the cadmium mercury sulfide CdHgS2 (P3m1) (biaxially strained by +2.4% in the (10-10) plane, cell otherwise fixed) was studied in PET-MAD-S 1.6 (machine-learned potential), where its lowest optical phonon at the zone centre (negative if imaginary) equals 34.39 cm⁻¹.

Within DFT (PBE), the manganese cobalt boride MnCoB2 (Pmn21) (uniaxial [100] strain of +1.6%) is found to have a lattice constant a of 3.070 Å, a lattice constant b of 5.270 Å, a lattice constant c of 3.999 Å, a density of 6.956 g/cm³, a mean distance to the nearest neighbour of 1.974 Å and a shortest distance from Mn to its first shell of neighbours of 2.124 Å.

Within PET-OMat-S (machine-learned potential), the zirconium titanium oxide ZrTi3O8 (Cm) ((100)-plane biaxial strain: +0.8%) is found to have a volume of 13 Å³ per atom.

Ga6Al2P7As (P3m1) was studied in DFT (r2SCAN), where its formation energy equals -0.5 eV per atom.

Within DFT (r2SCAN), the tantalum titanium nitride TaTiN2 (P-6m2) is found to have a net magnetic moment of 0.2 μB per atom.

K3Cl2Br (I4/mmm) (+3% uniaxial strain along [110], other dimensions held) was studied in PET-OMAD-S (machine-learned potential) (remark: without LO-TO splitting), where its highest zone-center phonon frequency equals 142 cm⁻¹.

the Ni-Co-Sn compound Ni3Co3Sn2 (Pmm2) was studied in DFT (PBE), where its net magnetic moment equals 0.5 μB per atom.

Within EAM (force field), the Ag-Al compound AgAl3 (Pm-3m) is found to have a volume of 17 Å³ per atom.

Within DFT (LDA), the Ir-Ni-Cu compound IrNiCu (P3m1) is found to have a density of states within about 0.2 eV of the Fermi level of 1.254 states/eV per atom, a mean Fermi velocity of 2.678 10⁵ m/s, a spin polarisation near the Fermi level of -16.38 % and a largest spin moment on one atom of 0.453 μB.

Pb4SnS5 (Immm) was studied in DFT (r2SCAN), where its longest distance from Pb to its first shell of neighbours equals 3.006 Å.

the indium gallium nitride InGaN2 (P3m1) (biaxially strained by +3% in the (11-20) plane, cell otherwise fixed) was studied in AM05, where its energy relative to the unstrained cell equals 24.03 meV/atom and its mean in-plane stress, positive in tension equals 8.830 GPa.

Within DFT (LDA), the magnesium cadmium telluride MgCdTe2 (P4/mmm) (uniaxial [001] strain of -0.5%) (remark: without LO-TO splitting) is found to have a highest zone-center phonon frequency of 172 cm⁻¹.

A-type lutetium oxide (P-3m1) was studied in MACE-MPA-0 (machine-learned potential), where its volume equals 13 Å³ per atom. Experimentally, Lu2O3 (I213) has a volume of 13.94 Å³/atom (diffraction).

Within DFT (LDA), the vanadium tungsten oxide VWO5 (I4mm) is found to have a density of states within about 0.2 eV of the Fermi level of 0.315 states/eV per atom.

Within DFT (PBE), the niobium cobalt phosphide NbCo2P (I41/amd) is found to have a formation energy of -0.6 eV per atom.

Within DFT (PBEsol), α-ditungsten carbide (P-3m1) is found to have a density of states within about 0.2 eV of the Fermi level of 0.466 states/eV per atom, a mean Fermi velocity of 6.908 10⁵ m/s, a shear modulus (Hill average) of 165.5 GPa, a Young's modulus (Hill average) of 426.2 GPa, an energy relative to the Pbcn structure of 73.06 meV/atom and a Poisson's ratio (Hill average) of 0.288. Measurements on W2C (P-31m) find a Poisson's ratio of 0.286 (polycrystal). Measurements on W2C (β) find a Young's modulus of 420 GPa.

Zr3V2CN4 (R-3m) was studied in PET-OMat-S (machine-learned potential) (remark: without LO-TO splitting), where its highest zone-center phonon frequency equals 607 cm⁻¹.

Within PET-OMat-S (machine-learned potential), Sc3InGaN5 (Cm) (remark: without LO-TO splitting) is found to have a highest zone-center phonon frequency of 590 cm⁻¹.

Within DFT (PBE), a sheet of ZrTiSb2Br2 (remark: doubtful) is found to have a density of states within about 0.2 eV of the Fermi level of 0.650 states/eV per atom.

Within BLYP, NbVO4 (Cmmm) is found to have a net magnetic moment of 0.3 μB per atom.

the Th-Co-Sn compound ThCoSn4 (Cmcm) was studied in DFT (PBEsol) (remark: doubtful: it relaxed to a cell whose proportions differ from the given one's by over 8%), where its formation energy equals -0.3 eV per atom.

the lead zinc telluride PbZnTe2 (P-4m2) was studied in PET-MAD-S 1.6 (machine-learned potential), where its formation energy equals -0.4 eV per atom.

the indium aluminum antimonide InAlSb2 (R3m) (uniaxial [0001] strain of -1%) was studied in DFT (PBE), where its lattice constant a equals 4.551 Å, its lattice constant c equals 22.04 Å, its density equals 4.856 g/cm³, its mean distance to the nearest neighbour equals 2.729 Å, its shortest distance from Sb to its first shell of neighbours equals 2.675 Å and its longest distance from Sb to its first shell of neighbours equals 2.852 Å.

Within DFT (PBE), the sodium lithium silicide NaLiSi2 (Imm2) is found to have a longest distance from Na to its first shell of neighbours of 3.324 Å.